DFT results

## CsCuS [Cmcm, orthorhombic]
HSE06 results
calculated energy band gap: 2.7 eV

## Cs4La3YSe8 [R-3m]
HSE06 results
calculated energy band gap: 2.8 eV

## Cu2GaBTe4 [I-4]
DD-RSH-CAM with spin-orbit coupling results
calculated energy band gap: 1.4 eV

## SrLa$_2$O$_4$ [Fd$\bar{3}$m, cubic]
HSE06 results
calculated energy band gap: 5.1 eV

## KCuHfSe$_3$ [P2$_1$/m, monoclinic]
HSE06 results
calculated energy band gap: 1.2 eV
measured: band gap = 1.3 eV (powder, diffuse reflectance)

## PbSiF6 [R-3m]
G0W0 with spin-orbit coupling results
calculated energy band gap: 9.0 eV

## H5KZn2 [Pnma]
HSE06 results
calculated energy band gap: 4.8 eV

## CsTaSb$_2$ [I$\bar{4}$2d, tetragonal]
HSE06+D3 results
calculated energy band gap: 0.4 eV

## AcGe [Cmcm, orthorhombic]
r²SCAN results
calculated energy band gap: 0.0 eV

## Rb$_5$Gd$_2$Sc$_3$O$_{10}$ [Cmcm, orthorhombic]
r2SCAN+rVV10 results
calculated energy band gap: 3.9 eV

## CaBi2O4 [C2/c]
HSE06 results
calculated energy band gap: 3.9 eV

## Bi$_{31}$MoAs$_{16}$S$_{32}$ [Pm, monoclinic]
HSE06 results
calculated energy band gap: 0.7 eV